HgZnSe2 [P3m1] / DFT (PBEsol) (remark: doubtful: it includes the strain energy of another functional's geometry) / heat of formation -0.41 eV atom⁻¹
Hf3Ti4N7 [R-3m], at 8 GPa / AM05 / electronic density of states near the Fermi level (within about 0.4 eV) 0.359 states/eV per atom
Ag2GeO3 [Pmmn, #59] / DFT (PBEsol) / mass density 6.896 g/cm^3 / mean nearest-neighbour distance 1.911 Å / cell length a 3.045 Å / unit cell dimension b 10.96 Å / unit-cell edge length c 4.852 Å / average nearest-neighbor distance at the 3-coordinate Ge site 1.775 Å
orthorhombic K3SbS4, (001) biaxial strain, ε = +2% / DFT (PBE) / cell length a 11.12 Å / unit cell dimension b 11.78 Å / unit-cell edge length c 7.761 Å / mass density 2.400 g/cm^3 / mean nearest-neighbour distance 2.703 Å / shortest S–neighbor distance in the first coordination shell 2.369 Å [measured: K3SbS4 (Cmc21): a = 10.712, b = 11.289, c = 7.705 Å (diffraction, on the paper's own axes)]
wurtzite BN / GFN1-xTB (tight binding) (remark: doubtful) / conduction-band effective mass 1.34 m_0
ordered MoS1.75Se0.25 [Cm, #8], (100) biaxial strain, ε = -0.8% / PBE+D3(BJ) / theoretical minimum direct band gap 1.322 eV
ordered PbTe0.25Se0.75 [Pm-3m, #221], -3.6% strain along [111], no Poisson relaxation / DFT (PBE) (remark: doubtful) / E(ε) − E(0) 8.612 meV/atom
FeSn2 [Fmmm, #69], +2% strain along [001], no Poisson relaxation / DFT (PBEsol) / net magnetic moment μ 0.00 μ_B/atom
ordered Ru2Ge0.5Si0.5 [P-6m2, #187] / CHGNet 0.3.0 (machine-learned potential) / average volume per atom 13.7 A^3/atom
B2 RuAl / DFT-LDA / single-crystal elastic constant C44 139.2 GPa / Poisson's ratio (Voigt–Reuss–Hill average) 0.284 / isotropic aggregate V_P 6.886 km s⁻¹ / transverse elastic wave velocity in the polycrystal 3.783 km s⁻¹ / elastic Debye temperature θ_D 534.8 K [measured: Poisson's ratio 0.28 (polycrystal, experimental column of Table 8)]
MnFePtPd [Cmmm], +2% biaxial strain in the (001) plane / DFT (PBEsol) / net magnetic moment μ 1.82 μ_B/atom
Al3PAsBi [Imm2] / DFT (PBE) / theoretical E_gap 0.70 eV
InAl3SbAs3 [Cm, #8] / DFT (PBEsol) / lowest zone-center optical phonon frequency (negative if imaginary) 65.17 cm^-1
CoRu [Pm-3m, #221] / r2SCAN meta-GGA / electronic density of states near the Fermi level (within about 0.2 eV) 0.738 states/eV per atom / average electron speed at the Fermi level 4.442 10⁵ m/s / DOS spin polarization near E_F -47.37 % / highest spin moment of any atom 2.312 Bohr magnetons
ordered GaTe0.25Se0.75 [P3m1, #156], -1.2% axial strain in the [11-20] direction / PBE+rVV10L / theoretical E_gap 0.52 eV
Nowotny–Juza LiZnN / DFT (PBE) / incompressibility 114 GPa
MnP-type NiSi [Pnma], +1.2% uniaxial strain along [001] / DFT (PBE) / lowest zone-center optical phonon frequency (negative if imaginary) 148.6 cm^-1
InTe, isolated sheet / DFT (PBEsol) (remark: without LO-TO splitting) / highest-frequency Γ mode without LO–TO splitting 204 cm^-1
InGa3Al2N6 [P-4m2, #115], -2.25% biaxial (110) strain at constant perpendicular cell length / DFT (PBEsol) / theoretical minimum direct band gap 1.570 eV
In2AlSb3 [I-4m2, #119] / PET-OMAD-S (machine-learned potential) / lowest zone-center optical phonon frequency (negative if imaginary) 45.36 cm^-1
Zr5Al2C3 [R-3m, #166] / DFT (PBE) / theoretical E_gap 0.00 eV
VSeTe, isolated sheet, uniaxial strain of +3% parallel to the shortest primitive vector, no Poisson relaxation / DFT (PBEsol) (remark: doubtful: the gap is so narrow that the bands may be inverted) / hole effective mass (harmonic mean over directions) 0.907 m_0
BiSbSeTe2 [Pm, #6] / PET-OMAD-S+D3(BJ) (machine-learned potential) / heat of formation -0.22 eV atom⁻¹
wurtzite Si0.5Ge0.5 [P63mc, #186] / PBE0 / theoretical minimum direct band gap 1.780 eV